Calculated properties

With GGA-PBEsol, we obtain for tetragonal In$_2$TeS$_4$ [No. 87] a cell volume per atom of 25 Å³/atom.

With GGA-PBEsol, we obtain for Mg3Te2S [Cc] (-1.5% biaxial strain in the (001) plane) a lowest zone-center optical phonon frequency (negative if imaginary) of 38.94 cm-1, a relative permittivity ε$_r$ (electronic contribution, averaged over directions) of 5.319 and a direction-averaged n(0) of 2.306.

With r²SCAN, we obtain for trigonal InSb$_3$N$_2$As$_2$ [No. 156] (remark: doubtful) a c-axis length of 18.88 Å.

With HSE, we obtain for CrCl3 [R-3c] (on the lattice of MoCl3) (remark: without LO-TO splitting) a highest optical phonon frequency at Γ of 315 cm-1.

With r2SCAN+D3(BJ), we obtain for trigonal NbWSSe$_3$ [No. 156] ((0001) biaxial strain, ε$_∥$ = +1.6%, ε$_⊥$ = 0) a nearest-neighbor distance averaged over all atoms of 2.532 Å, a minimum distance from Nb to its nearest neighbors of 2.471 Å and a longest Nb–X distance (X = first-shell neighbor) of 2.602 Å.

With GGA-PBEsol, we obtain for rhombohedral Pb$_5$Se$_4$Te [No. 166] (at 4 GPa) a cell volume per atom of 27 Å³/atom.

Calculations on trigonal EuMn$_2$P$_2$ [No. 164] with HSE yield a theoretical band-gap energy of 0.0 eV. In the lab, EuMn2P2 (trigonal CaAl2Si2-type, P-3m1) shows a band gap of 0.68 eV (single crystal, 300 K, FTIR transmission).

With PBEsol+DMFT, we obtain for cubic YScCuNi [No. 216] a maximum dynamically screened moment of a d shell in the paramagnetic state of 0.072 Bohr magnetons, a max. instantaneous d moment of 1.013 Bohr magnetons and a ratio of the quasiparticle effective mass to the band mass of 1.102.